Crystal; Space group; Functional; Remark; Highest-frequency Γ mode without LO–TO splitting [cm-1]; experiment
bastnäsite lanthanum fluorocarbonate; -; DFT-r2SCAN; without LO-TO splitting; 1568; -
M-type gadolinium tantalate; -; DFT-r2SCAN; without LO-TO splitting; 809; -
scandium hafnium oxide Sc2Hf2O7; C2221; DFT-HSE06; without LO-TO splitting; 852; -
scandium gallium oxide ScGaO3; Pna21; DFT-r2SCAN; without LO-TO splitting; 783; -
lanthanum tantalate; P21; DFT-r2SCAN; without LO-TO splitting; 884; LaTaO4 (P21/c): highest zone-centre phonon = 832 cm⁻¹ (polycrystal, 97.5% dense, infrared reflectivity fit)
SrO2; I4/mmm; DFT-r2SCAN; without LO-TO splitting; 928; highest zone-centre phonon = 865 cm⁻¹ (powder, Raman)
Tl11CuPa4F32; Cm; PBE0; without LO-TO splitting; 554; -
barium metatantalate; P-31m; DFT-r2SCAN; without LO-TO splitting; 774; -
AlGe2Hf3LaO18Sr5; P21/m; DFT-r2SCAN; without LO-TO splitting; 833; -
perovskite lanthanum indate; -; DFT-r2SCAN; without LO-TO splitting; 611; -
Ba8O48Ta14TcW; P312; DFT-r2SCAN; without LO-TO splitting; 798; -
cerium thorium oxide CeTh7O16; Fm-3m; DFT-r2SCAN; without LO-TO splitting; 596; -